How well do first-principles methods describe NaNiZr2F11 (C2/m)?

Volume: calculated: r²SCAN+U 14.07 Å³/atom; GGA-PBE 14.57 Å³/atom | expt.: 13.85 Å³/atom (293 K, diffraction)